{"compound": "KAg₂₃GdAl₇F₄₈", "space_group": "P1, #1", "method": "HSE06 hybrid DFT", "calculated E_g [eV]": 3.3}
{"compound": "Pm₄O₅Se", "space_group": "P-3m1, #164", "system": "start: r²SCAN", "method": "GW (G₀W₀@r²SCAN)", "remark": "4f levels left out", "calculated E_g [eV]": 4.1}
{"compound": "Ti21N23", "space_group": "P4/mmm", "method": "GGA-PBEsol", "calculated E_g [eV]": 0.0}
{"compound": "CaMgSbCl", "space_group": "R-3m", "method": "r²SCAN+rVV10", "calculated E_g [eV]": 1.9}
{"compound": "Se₃O₄", "space_group": "P3₁21, #152", "method": "DD-r²SCANH with spin-orbit coupling", "calculated E_g [eV]": 2.9}
{"compound": "Zn₂Ge₃As₂Te", "space_group": "P-4m2, #115", "method": "HSE06 hybrid DFT", "calculated E_g [eV]": 0.2}
{"compound": "Mg2SbN3", "space_group": "C2/m", "method": "r2SCAN meta-GGA", "calculated E_g [eV]": 2.8}
{"compound": "Ba7LaCo3FeMo4O24", "space_group": "R3m", "method": "r2SCAN meta-GGA", "calculated E_g [eV]": 0.0}
{"compound": "Pd7Se4", "space_group": "P-43m", "method": "HSE06 hybrid DFT", "calculated E_g [eV]": 0.0}
{"compound": "La4O4Te", "space_group": "I4/mmm", "method": "HSE06 hybrid DFT", "calculated E_g [eV]": 0.0}
{"compound": "MgF₂ (magnesium fluoride)", "space_group": "P-31m, #162", "method": "HSE06 hybrid DFT", "calculated E_g [eV]": 9.5, "experimental value": "MgF2 (P42/mnm): band gap = 12.2 eV"}
{"compound": "Ruddlesden–Popper Ba₃Sn₂O₇", "method": "HSE06 hybrid DFT", "calculated E_g [eV]": 3.5}
{"compound": "Na23Nb8O32", "space_group": "Cm", "method": "HSE06 hybrid DFT", "calculated E_g [eV]": 1.6}
{"compound": "MgFeTa₄O₁₂", "space_group": "Cmmm, #65", "method": "r2SCAN meta-GGA", "calculated E_g [eV]": 0.9}
{"compound": "AsS₃", "space_group": "R32, #155", "method": "r²SCAN+rVV10", "calculated E_g [eV]": 2.4}
{"compound": "Ag₂In₂GeSe₆", "space_group": "Cc, #9", "method": "HSE06 hybrid DFT", "calculated E_g [eV]": 1.4, "experimental value": "band gap = 1.62 eV (100 K, optical absorption edge)"}
{"compound": "InAs₃O₉", "space_group": "Cc, #9", "method": "HSE06 hybrid DFT", "calculated E_g [eV]": 4.5}
{"compound": "K₇Ba₈CuNb₈S₃₂", "space_group": "P1, #1", "method": "HSEsol", "calculated E_g [eV]": 3.0}
{"compound": "La₂(CN₂)₃", "space_group": "C2/m, #12", "method": "HSE06 hybrid DFT", "calculated E_g [eV]": 3.8}
{"compound": "tetragonal LLF", "method": "HSE06 hybrid DFT", "calculated E_g [eV]": 10.1, "experimental value": "band gap = 10.4 eV (scheelite, single crystal)"}
{"compound": "Ga₂GeO₅", "space_group": "P6/m, #175", "method": "HSE06 hybrid DFT", "calculated E_g [eV]": 4.4}
{"compound": "Ca₇AgZn₈O₁₆", "space_group": "Pmn2₁, #31", "method": "r²SCANh", "calculated E_g [eV]": 1.2}
{"compound": "HgAl₂S₄", "space_group": "I-42m, #121", "method": "HSE06 hybrid DFT", "calculated E_g [eV]": 3.0}
{"compound": "Lu11AgTa4O28", "space_group": "P1", "system": "no spin", "method": "r²SCANh", "calculated E_g [eV]": 1.8}
{"compound": "Ga₂S₃ (gallium(III) sulfide)", "space_group": "R-3m, #166", "method": "DD-r²SCANH with spin-orbit coupling", "calculated E_g [eV]": 1.1, "experimental value": "Ga2S3 (α, monoclinic, Cc): optical gap = 3.44 eV"}
{"compound": "Li₅Zn₂N₃", "space_group": "R3m, #160", "method": "HSE06 hybrid DFT", "calculated E_g [eV]": 1.6}
{"compound": "Na3Ge3TaSi2O14", "space_group": "P321", "method": "r2SCAN meta-GGA", "calculated E_g [eV]": 3.6}
{"compound": "Ag₂Hg₂PdF₁₈", "space_group": "P-3, #147", "method": "r²SCAN+rVV10", "calculated E_g [eV]": 1.5}
{"compound": "Lu₂MgSiO₆", "space_group": "P2₁/c, #14", "method": "G0W0 with spin-orbit coupling", "calculated E_g [eV]": 8.5}
{"compound": "Sc₂HfCO₂", "space_group": "P6₃/mmc, #194", "method": "r2SCAN meta-GGA", "calculated E_g [eV]": 0.0}
{"compound": "LaYN₂", "space_group": "Pna2₁, #33", "method": "HSE06 hybrid DFT", "calculated E_g [eV]": 2.9}
{"compound": "Ba₃SnSi₃Se", "space_group": "Cc, #9", "method": "HSE06 hybrid DFT", "calculated E_g [eV]": 1.0}